{"formula": "SnBr4", "sg": "I4/mmm", "xc": "MACE-MPA-0+D3(BJ) (machine-learned potential)", "V/N [A^3/atom]": 32, "expt.": "SnBr4 (P21/c): volume = 38.96 Å³/atom (diffraction)"}
{"formula": "ScInN2", "sg": "P4/nmm", "xc": "MACE-MPA-0 (machine-learned potential)", "V/N [A^3/atom]": 12}
{"formula": "NaCl-type CHf", "case": "at 16 GPa", "xc": "DFT-LDA", "V/N [A^3/atom]": 11}
{"formula": "C4Si3Ti", "sg": "P-4m2", "case": "(001) plane strained biaxially by -2%", "xc": "DFT (r2SCAN)", "V/N [A^3/atom]": 11}
{"formula": "ordered ZnS0.5Te0.5", "sg": "P-4m2", "case": "(001) plane strained biaxially by +2.4%", "xc": "Stillinger-Weber (force field)", "V/N [A^3/atom]": 25}
{"formula": "La3S4Y", "sg": "Pm-3m", "xc": "DFT (PBEsol)", "V/N [A^3/atom]": 24}
{"formula": "Mg2Si", "sg": "Fm-3m", "case": "-1.6% uniaxial strain along [111]", "xc": "DFT (PBE)", "V/N [A^3/atom]": 22, "expt.": "unstrained Mg2Si (Fm-3m): volume = 21.34 Å³/atom (diffraction)"}
{"formula": "Ag3Sn", "sg": "P-3m1", "xc": "DFT (PBEsol)", "V/N [A^3/atom]": 19, "expt.": "Ag3Sn (Pmmn): volume = 18.49 Å³/atom (diffraction)"}
{"formula": "ordered In0.5Al0.5P", "sg": "P3m1", "case": "(0001) plane strained biaxially by -1.5%", "xc": "SCAN", "V/N [A^3/atom]": 22}
{"formula": "MgO", "sg": "Fm-3m", "xc": "PBE+D2", "V/N [A^3/atom]": 9, "expt.": "volume = 9.34 Å³/atom (296 K, diffraction)"}
{"formula": "cubic BiK3", "sg": "Fm-3m", "xc": "DFT (PBEsol)", "V/N [A^3/atom]": 39, "expt.": "BiK3 (P63/mmc): volume = 45.17 Å³/atom (diffraction)"}
{"formula": "half-Heusler NiSbY", "case": "at 1.5 GPa", "xc": "BLYP", "V/N [A^3/atom]": 22, "expt.": "NiSbY (F-43m) at ambient pressure: volume = 20.96 Å³/atom (diffraction)"}
{"formula": "B3Sb2As", "sg": "Imm2", "xc": "PET-OMAD-S (machine-learned potential)", "V/N [A^3/atom]": 16}
{"formula": "Se2Si", "sg": "P41212", "xc": "DFT (PBEsol)", "V/N [A^3/atom]": 25, "expt.": "Se2Si (Ibam): volume = 28.25 Å³/atom (diffraction)"}
{"formula": "rock-salt SSr", "sg": "Fm-3m", "case": "+1.2% strain applied along the [111] axis", "xc": "PET-MAD-S 1.6+D3(BJ) (machine-learned potential)", "V/N [A^3/atom]": 27, "expt.": "unstrained SSr (Fm-3m): volume = 27.14 Å³/atom (diffraction)"}
{"formula": "Al3NP2", "sg": "P3m1", "xc": "SevenNet-0 (machine-learned potential)", "V/N [A^3/atom]": 17}
{"formula": "α-quartz SiO2", "sg": "P3121", "case": "+2% biaxial strain in the (0001) plane", "xc": "PET-OMat-S (machine-learned potential)", "V/N [A^3/atom]": 14, "expt.": "unstrained SiO2 (P3221): volume = 12.56 Å³/atom (diffraction)"}
{"formula": "Pd", "sg": "Fm-3m", "case": "at 8 GPa", "xc": "DFT (PBE)", "V/N [A^3/atom]": 15, "expt.": "Pd (Fm-3m) at ambient pressure: volume = 14.75 Å³/atom (diffraction)"}
{"formula": "InAl2Sb3", "sg": "I-4m2", "xc": "DFT (PBEsol)", "V/N [A^3/atom]": 31}
{"formula": "AlH3", "sg": "R-3c", "case": "at 5 GPa", "xc": "PET-OMAD-S (machine-learned potential)", "V/N [A^3/atom]": 7, "expt.": "AlH3 (Pnnm) at ambient pressure: volume = 9.52 Å³/atom (293 K, diffraction)"}
{"formula": "zinc-blende CdS", "case": "+3.6% strain applied along the [111] axis", "xc": "DFT (PBEsol)", "V/N [A^3/atom]": 25, "expt.": "unstrained CdS (F-43m): volume = 24.81 Å³/atom (diffraction)"}
{"formula": "Ge2IrW", "sg": "Fm-3m", "xc": "DFT (PBE)", "V/N [A^3/atom]": 15}
{"formula": "hexagonal close-packed Zr", "xc": "PW91", "V/N [A^3/atom]": 23, "expt.": "volume = 23.28 Å³/atom (diffraction)"}
{"formula": "AsKS2", "sg": "R-3m", "xc": "PET-OMat-S (machine-learned potential)", "V/N [A^3/atom]": 24}
{"formula": "purple plague (Al2Au)", "sg": "Fm-3m", "xc": "PBE+D3(BJ)", "V/N [A^3/atom]": 18, "expt.": "volume = 18.00 Å³/atom (diffraction)"}
{"formula": "SeZn", "xc": "Stillinger-Weber (force field)", "V/N [A^3/atom]": 23, "expt.": "volume = 22.76 Å³/atom (diffraction)"}
{"formula": "Ga2Y", "sg": "P6/mmm", "case": "(11-20) plane strained biaxially by -2.25%", "xc": "PET-OMAD-S (machine-learned potential)", "V/N [A^3/atom]": 20, "expt.": "unstrained Ga2Y (P6/mmm): volume = 21.05 Å³/atom (diffraction)"}
{"formula": "N4TaTiZr2", "sg": "P4/mmm", "xc": "RPBE", "V/N [A^3/atom]": 11}
{"formula": "CaP2Zn2", "sg": "P-3m1", "xc": "PET-OMat-S (machine-learned potential)", "V/N [A^3/atom]": 19, "expt.": "volume = 19.31 Å³/atom (diffraction)"}
{"formula": "AlBNP", "sg": "P3m1", "case": "+0.5% strain applied along the [11-20] axis", "xc": "DFT-LDA", "V/N [A^3/atom]": 11}
{"formula": "HfTi2N3", "sg": "I4/mmm", "xc": "PET-OMAD-S (machine-learned potential)", "V/N [A^3/atom]": 10}
{"formula": "orthorhombic S2Si", "case": "+2.4% strain applied along the [100] axis", "xc": "PBE+D3(BJ)", "V/N [A^3/atom]": 24, "expt.": "unstrained S2Si (Ibam): volume = 24.65 Å³/atom (diffraction)"}